Q: What does PET-MAD-S 1.6 (machine-learned potential) give for Cr3Ti3S (space group Cm) (under biaxial strain of +0.8% in the (010) plane)?
A: The strain energy per atom is 1.185 meV atom⁻¹ and the average in-plane normal stress (+ tensile, − compressive) is 1.712 GPa.

Q: What does MACE-MPA-0 (machine-learned potential) give for In4PO4I (space group C2/m)?
A: The volume per atom is 19.6 Å3/atom.

Q: What does r²SCAN give for CuThNaS3 (space group Cmcm)?
A: The crystal density is 5.056 g/cm³, the nearest-neighbor distance averaged over all atoms is 2.512 Å, the lattice parameter a is 4.024 Å, the b lattice parameter is 12.77 Å, the lattice constant c is 10.61 Å and the mean Na-site bond distance (CN = 6) is 3.055 Å.

Task: estimate the PBE+U result for Cr2Pb4O7 (space group Cmce).
Answer: volume per atom 16.2 Å3/atom

Q: What does PET-OMAD-S (machine-learned potential) give for ordered Ge0.2Si0.8C (space group P3m1)?
A: The K0 is 206 GPa.

Task: estimate the r²SCAN result for Ti3Sr2BaO9 (space group P-3m1) (under biaxial strain of +0.75% in the (0001) plane).
Answer: calculated bandgap 2.13 eV

Q: What does optB86b-vdW give for ordered Cd0.5Zn0.5S0.5Se0.5 (space group Pmm2) (same cell size and shape as PbZnSSe)?
A: The calculated lowest direct bandgap is 0.450 eV.
In experiments on Cd0.5Zn0.5S0.5Se0.5 (wurtzite, P63mc), the band gap is 2.45 eV (film, 300 K, optical transmission).

Q: What does SevenNet-l3i5 (machine-learned potential) give for ordered Ni2Ge0.5Si0.5 (space group Pmc2_1)?
A: The volume per atom is 11.4 Å3/atom.

Task: estimate the PBEsol result for NbTa5N6 (space group Cm) (ε_[100] = +3%, uniaxial).
Answer: volume per atom 11.4 Å3/atom

Q: What does PBE give for tetragonal strontium zirconate?
A: The volume per atom is 14.1 Å3/atom.
As measured, SrZrO3 (Pnma) has a volume of 13.79 Å³/atom (diffraction).

Task: estimate the PBEsol result for Ta2FeCuO7 (space group C2).
Answer: max. atomic spin moment ms 3.833 Bohr magnetons

Q: What does PBEsol give for hexagonal diamond Si (space group P63/mmc) (remark: doubtful: the gap is so narrow that the bands may be inverted)?
A: The conduction-band effective mass is 0.27 m_0.
When Si (phase not stated) is measured, the electron mass is 0.19 m_e (light electrons (smaller of two masses)).